Computed values

formula  space group  case  theory  remark  result  measured
Hf2ZrTiO8  I-4, No. 82  neutral Ti interstitial, 24-atom cell, from the pure elements  GGA-PBEsol  -  E_form 1.25 eV  -
Pd2GeSi  Pmc2_1, No. 26  -  r²SCAN  doubtful  DOS near E_F (about ±0.2 eV) 0.237 states/eV per atom  -
YLuScAlO6  R3  -  HSE  doubtful: it includes the strain energy of another functional's geometry  energy relative to the composition-weighted average of YLuSc2O6 and YLuAl2O6 in their R3 forms -5.925 meV/atom  -
GaAlSb2  Cm, No. 8  (010)-oriented surface, 11.0 Å film  GGA-PBEsol  -  work function Φ 4.32 eV  -
Sn6MgZnO8  -  sheet  GGA-PBEsol  -  mixing enthalpy ΔH_mix with respect to Sn3ZnO4 and Sn3MgO4 in the same 2D structure 0.291 meV/atom; harmonic mean of the directional hole effective masses 7.572 m_0  -
AlGa3Sb4  P-43m, No. 215  -  GGA-PBE  -  length of lattice vector a 6.220 Å  -
TiO2  -  slab cut parallel to the (110) plane, about 10 Å thick, with Se for the outermost O  r²SCAN  -  spin polarization near E_F 36.63 %; highest spin moment of any atom 0.268 Bohr magnetons  -
CaMg3Se4  Pm-3m, No. 221  -  r²SCAN  -  crystal density 4.037 g/cm^3; average nearest-neighbour interatomic distance 2.804 Å; length of lattice vector a 5.608 Å; Mg–neighbour distance averaged over the 6 closest atoms 2.804 Å; Ca–neighbour distance averaged over the 6 closest atoms 2.804 Å  -
Hf2Au  -  slab cut parallel to the (110) plane, about 9 Å thick, with Zn for the outermost Au  optB88-vdW  -  DOS near E_F (about ±0.2 eV) 1.388 states/eV per atom  -
SnGe5Si2  P3m1, No. 156  Tl at the Sn position, 1 in 4  GFN1-xTB (tight binding)  -  DOS near E_F (about ±0.4 eV) 0.141 states/eV per atom  -
SnPbGe2  P3m1  (11-20) surface, 6.7 Å film  GGA-PBE  -  DOS near E_F (about ±0.2 eV) 0.498 states/eV per atom  -
HfGe2TiO8  C222  -  GGA-PBE  -  highest zone-center phonon frequency of the computed cell 810.1 cm-1  -
CsI3  Pnma, No. 62  (010)-oriented surface, 6.8 Å film  SCAN  -  E_vac − E_VBM 5.98 eV  -
WSeS  P-6m2, No. 187  P at the S position, 1 in 8  PBE+D3(BJ)  -  computed width of the largest electronic gap close to E_F 0.599 eV; computed gap between the highest occupied and lowest unoccupied levels 0.000 eV  WSeS (P3m1): optical gap 1.9 eV (film, 1 layer, 0 K, photoluminescence)
FeB-type TiSi  -  (100)-oriented surface, 13.1 Å film  PET-MAD-S 1.6 (machine-learned potential)  -  surface energy γ 2.66 J m-2  -
ScSbSeTe2  R3m, No. 160  isolated sheet, 2 layers  LDA  doubtful: the gap is so narrow that the bands may be crossed or inverted  computed band-gap energy 0.10 eV  -